First-principles data

Crystal & Symmetry & System & Method & Remark & Result & expt. \\
\hline
BaSr3Zn8Al2Sn6 & Fmm2 & - & PET-MAD-S 1.6 (machine-learned potential) & - & transverse sound velocity vt of the polycrystalline aggregate 1.661 km s⁻¹; Debye temperature from elastic constants 194.2 K & - \\
Na2BiSbO4 & C2 & substitutional N on the O site (N_O) (3-fold site), sublattice concentration 1/16 & DFT-r2SCAN & - & energy of substitution 4.58 eV & - \\
TaNbCu2Al2 & Amm2 & neutral Cu-on-Al antisite defect (Cu_Al) (next to 2 Al, 4 Cu, 3 Nb and 3 Ta), simulation box of 36 atoms & DFT-PBEsol & - & average DOS within approximately ±0.4 eV of the Fermi level 0.763 states/eV per atom & - \\
La2SnSe5 & Pbam & - & DFT-r2SCAN & - & average volume per atom 25.9 Å³ per atom & - \\
Sr2SnO4 & Cmce & Zr substituting for Sr, 1 in 8 & DFT-HSE06 & - & theoretical widest gap in the density of states around EF 3.042 eV; theoretical energy gap between occupied and unoccupied states 3.042 eV & undoped Sr2SnO4 (Cmce): optical gap 4.6 eV (roughly, at an unstated temperature, by optical absorption) \\
Sb4SSe3Te2 & Cm & neutral missing Sb atom (v_Sb) (site 3 of 4), simulation box of 30 atoms & r2SCAN+D3(BJ) & - & average displacement of first-nearest-neighbor atoms away from the defect site 0.084 Å; maximum host-atom displacement 0.241 Å & - \\
Ca2IrGaO6 & C2/m & substitutional Si on the Ga site (Si_Ga), sublattice concentration 1/4 & DFT-r2SCAN & - & length of lattice vector a 9.315 Å; b 5.362 Å; c lattice constant 5.431 Å; mean distance between the dopant and its 6 nearest neighbours 1.820 Å; atomic volume change ΔΩ/Ω0 -1.962 % & - \\
NdPdGe2 & Cmcm & - & PET-OMat-S (machine-learned potential) & - & formation energy -0.79 eV/atom & - \\
HfTiN2 (001) surface & I41/amd & film thickness 4.4 Å & r2SCAN+rVV10 & - & average DOS within approximately ±0.2 eV of the Fermi level 0.517 states/eV per atom & - \\
Sn3GeS3Se5 & Pm & Ta substituting for Sn (next to 2 S and 4 Se), 1 in 6 & r2SCAN+rVV10 & doubtful: the moment doesn't fit the electron count, so bands are partly filled on this k-mesh & total magnetic moment per cell 0.502 μB; maximum local spin moment 0.141 μB & - \\
monoclinic ZrO2 (110) surface & P21/c & film thickness 3.6 Å & r2SCAN+D3(BJ)-ATM & - & E_vac − E_CBM 2.40 eV & ZrO2 (phase not stated): electron affinity 2.5 eV \\
MnCoPtAl (110) surface & F-43m & film thickness 6.3 Å & GAM & doubtful: it includes the strain energy of another functional's geometry & γ_surf 2.01 J m-2 & - \\
FeSb2O6 & P42/mnm & neutral missing Fe atom (v_Fe), 36-atom simulation cell, with respect to the elemental phases & DFT-PBEsol & - & defect formation energy 2.38 eV & - \\
TiNbMo2N4 (11-20) surface & P-6m2 & film thickness 7.1 Å & DFT-PBEsol & - & work function φ 3.85 eV & - \\
BaBePH & P3m1 & substitutional Cu on the Be site (Cu_Be), sublattice concentration 1/9 & r2SCAN+rVV10 & doubtful: the moment doesn't fit the electron count, so bands are partly filled on this k-mesh & total magnetic moment per cell 0.500 μB; maximum local spin moment 0.122 μB & - \\
Hf2Zr5TaN8 & P1 & - & DFT-r2SCAN & - & length of lattice vector a 3.148 Å; b 6.309 Å; c lattice constant 9.972 Å & - \\
BaPdP (100) surface & I41md & film thickness 10.9 Å & DFT-PBEsol & - & average DOS within approximately ±0.2 eV of the Fermi level 0.641 states/eV per atom & - \\
MgSbSe2Br & - & film with its surfaces parallel to the (110) planes, around 11 Å in thickness, indices relative to the ordered structure's axes, outermost Br exchanged for I & HISS+SOC & - & E_vac − E_VBM 6.42 eV & - \\
Cu2BiO4 & C2/c & substitutional Si on the Bi site (Si_Bi), sublattice concentration 1/4 & DFT-r2SCAN & - & energy of substitution -2.23 eV & - \\
stibnite Sb2S3 & - & substitutional Si on the Sb site (Si_Sb) (3-fold site), sublattice concentration 1/16 & SevenNet-0 (machine-learned potential) & doubtful: it includes the strain energy of another functional's geometry & energy of substitution 0.06 eV & - \\
Y3CoAl3Si2 & P31m & neutral Si vacancy, 27-atom cell & mBEEF & - & average DOS within approximately ±0.4 eV of the Fermi level 0.388 states/eV per atom & - \\
ZrCoSi (100) surface & P4/nmm & film thickness 9.3 Å & v2-sregTM & - & work function φ 3.92 eV & - \\
MgSc6Ir5 & C2/m & substitutional Rh on the Ir site (Rh_Ir) (site 1 of 3), sublattice concentration 1/10 & DFT-PBEsol & - & average DOS within approximately ±0.4 eV of the Fermi level 0.384 states/eV per atom & - \\
L12 TiPd3 & - & substitutional Li on the Ti site (Li_Ti), sublattice concentration 1/8 & DFT-r2SCAN & doubtful: the average over energy may be far from the value at the Fermi level itself, and can even change the other way & average DOS within approximately ±0.4 eV of the Fermi level 0.388 states/eV per atom & - \\
Cd4HgSe2Te3 (010) surface & R3m & film thickness 6.7 Å & DFT-PBEsol & - & E_vac − E_CBM 4.00 eV & - \\
CaTcF6 & Fm-3m & - & mBEEF & doubtful: it includes the strain energy of another functional's geometry & formation energy -2.87 eV/atom & - \\
Rb2NbCl6 (111) surface & Fm-3m & film thickness 17.2 Å & DFT-PBEsol & - & average DOS within approximately ±0.2 eV of the Fermi level 1.123 states/eV per atom & - \\
CaLa2RhS2O4 & P-1 & - & SevenNet-0 (machine-learned potential) & - & bulk elastic modulus 79 GPa & - \\
AuAgIn (001) surface & P4/nmm & film thickness 8.7 Å & DFT-HSE06 & - & theoretical E_gap 0.00 eV & - \\
Pt3Cu2 & P4/m & - & BEEF-vdW & - & average DOS within approximately ±0.2 eV of the Fermi level 0.984 states/eV per atom & - \\
MgMn5O8 & I-4m2 & substitutional Re on the Mn site (Re_Mn) (site 1 of 2), sublattice concentration 1/10 & B3PW91 & not the ground state; doubtful & total magnetic moment per cell 38 μB; maximum local spin moment 4.525 μB & - \\
WMoSSe3 & Pm & nanosheet, 1L nanosheet & r2SCAN+D3(BJ) & - & energy of cleavage 0.44 J m-2 & - \\